Computed values

Ni₂Ru₃Mo₅ in #8
functional: PET-OMat-S (machine-learned potential)
remark: without LO-TO splitting
highest optical phonon frequency at Γ: 249 cm-1

W₃TaS₈ in #187
functional: rev-vdW-DF2
remark: doubtful
mean density of states in a window of roughly ±0.4 eV centred on EF: 0.188 states/eV per atom

NbV3Mo2Si2 in Pmm2, +0.5% uniaxial strain along [010]
functional: HISS
theoretical band gap: 0.00 eV

C₄H₈I₄Sn in #114, +1% (110) biaxial strain
functional: optPBE-vdW
mean atomic volume: 19.9 A^3/atom
experiment: unstrained C4H8I4Sn (P-421c): volume = 19.25 Å³/atom (298 K, diffraction)

Mg₂SiS₄ in #164, under uniaxial strain of +1% in the [112̄0] direction
functional: hybrid DFT (HSE06)
mean lateral strain ε_lat: -0.272 %

SbSe₂ in #12, +3% biaxial strain parallel to (001), zero out-of-plane strain
functional: HSE06+D3
average nearest-neighbour interatomic distance: 2.496 angstrom
min. Sb–1NN distance: 2.562 angstrom
d_max from Sb to its first coordination shell: 2.912 angstrom

ordered YTe₀.₅S₀.₅ in #166
functional: PET-MAD-S 1.6 (machine-learned potential)
Debye temperature derived from elastic moduli: 299.3 K

RuBaN₃ in #63, constrained to the CaRuN₃ lattice
functional: DFT-PBEsol
mean density of states in a window of roughly ±0.2 eV centred on EF: 0.336 states/eV per atom

GaFeMnMo in #215
functional: DFT (r2SCAN)
remark: doubtful: a missing or small moment may come from starting with too little spin, or none
E_f: 0.09 eV per atom

HfTiNi2Si2 in Amm2, +1.5% biaxial strain in the (001) plane
functional: DFT (r2SCAN)
lattice parameter a: 3.668 angstrom
lattice parameter b: 3.564 angstrom
c-axis length: 13.39 angstrom
density ρ: 7.585 g cm⁻³
average nearest-neighbour interatomic distance: 2.506 angstrom
min. Ti–1NN distance: 2.401 angstrom

W₅Ta₄Ti in #123
functional: PET-OMAD-S (machine-learned potential)
E_f: -0.04 eV per atom

W₂Zr₃ in #139
functional: hybrid DFT (HSE06)
lowest zone-center optical phonon frequency (negative if imaginary): 64.33 cm-1

Ir₆ZrHfB in #216, +3% (001) biaxial strain
functional: DFT (LDA)
mean density of states in a window of roughly ±0.2 eV centred on EF: 0.432 states/eV per atom

Sb4As2SeS2 in P1, P1 order
functional: DFT-PBEsol
E_f: -0.09 eV per atom

Pd2In in C2/m
functional: DFT-PBEsol
bulk modulus K: 157 GPa

P2TeO8 in C2/m
functional: HSE06+D3
mean atomic volume: 15.1 A^3/atom

Hg2GeTe4 in I-4, -3% biaxial strain in the (100) plane
functional: hybrid DFT (HSE06)
mean atomic volume: 32.4 A^3/atom

Ti₄CaSrO₁₀ in #1, -1% (100) biaxial strain
functional: DFT-PBEsol
electron band mass: 1.19 m0

ordered CdS₀.₄Se₀.₆ in #139
functional: DFT (LDA)
mean density of states in a window of roughly ±0.2 eV centred on EF: 0.266 states/eV per atom

C₁₆H₂₀Te₂ in #2
functional: v2-sregTM
directionally averaged hole effective mass (harmonic mean): 2.963 m0

Zn2CuGaSe4 in Pmm2
functional: r2SCAN-L
remark: doubtful: it includes the strain energy of another functional's geometry
configurational energy (I4̄2m ordering taken as zero): 36.68 meV/atom

Ni3In in P63/mmc
functional: DFT-PBEsol
shear sound speed (polycrystalline): 2.571 km s⁻¹
Debye temperature derived from elastic moduli: 370.2 K
experiment: Debye temperature = 297 K (single crystal, calorimetric, low-temperature specific heat)

PdCu4Ni2 in P-1
functional: PBEsol+DMFT
largest screened d-shell local moment in the paramagnetic phase: 0.293 Bohr magnetons
maximum instantaneous local moment of a d shell: 0.998 Bohr magnetons
effective mass enhancement: 1.908

WLuMg₂O₆ in #146
functional: r2SCAN+rVV10
mean density of states in a window of roughly ±0.2 eV centred on EF: 0.782 states/eV per atom